{"formula": "ScInN2", "sg": "R-3m", "case": "+3% biaxial strain in the (10-10) plane", "xc": "r2SCAN meta-GGA", "computed E_gap [eV]": 2.03}
{"formula": "InSb4AlN6", "sg": "P3m1", "xc": "GGA-PBE", "computed E_gap [eV]": 0.00}
{"formula": "Fe2GaO4", "sg": "Imma", "case": "+2.4% biaxial strain in the (001) plane", "xc": "GGA-PBE", "computed E_gap [eV]": 0.00}
{"formula": "BaCaTi2O6", "sg": "I-42m", "xc": "r2SCAN meta-GGA", "computed E_gap [eV]": 2.38}
{"formula": "AlGa2N3", "sg": "Cc", "case": "-1.5% uniaxial strain along [100]", "xc": "GW (G0W0 from PBE)", "computed E_gap [eV]": 3.82, "experiment": "AlGa2N3 (alloy, P63mc): band gap 4.09 eV (film, photoluminescence peak)"}
{"formula": "Ti3Pd3Ga2B", "sg": "Amm2", "xc": "GGA-PBE", "computed E_gap [eV]": 0.00}
{"formula": "Ga4Te3Se", "sg": "P3m1", "case": "+2% uniaxial strain along [0001]", "xc": "r2SCAN meta-GGA", "computed E_gap [eV]": 0.87}
{"formula": "InAlSb2", "sg": "P3m1", "xc": "GGA-PBEsol", "computed E_gap [eV]": 0.41}
{"formula": "HfZrSe4", "sg": "P-4m2", "case": "at 1 GPa", "xc": "HSE06@PBE", "computed E_gap [eV]": 0.87}
{"formula": "cubic perovskite PbSnO3", "sg": "Pm-3m", "xc": "HSE06@PBE", "computed E_gap [eV]": 2.72, "experiment": "PbSnO3 (Fd-3m): band gap 2.8 eV (powder, UV-vis diffuse reflectance)"}
{"formula": "CsNaPb2Br6", "sg": "P4/mmm", "case": "on the lattice of CsNaPb2I6", "xc": "GGA-PBEsol", "computed E_gap [eV]": 2.01}
{"formula": "Ge2Si5C5", "sg": "Cm", "case": "at 16 GPa", "xc": "revPBE+D3(BJ)", "computed E_gap [eV]": 0.00}
{"formula": "SnSiO4", "sg": "P21", "case": "-0.5% biaxial strain in the (010) plane", "xc": "GGA-PBE", "computed E_gap [eV]": 2.57}
{"formula": "PrBi2O4Br", "sg": "P4/mmm", "xc": "HSE06 hybrid DFT", "computed E_gap [eV]": 0.00}
{"formula": "TiSiC2", "sg": "P63mc", "xc": "GGA-PBEsol", "computed E_gap [eV]": 0.99}
{"formula": "PdSe2O5", "sg": "C2/c", "case": "-1% biaxial strain in the (010) plane", "xc": "rev-vdW-DF2", "computed E_gap [eV]": 0.77}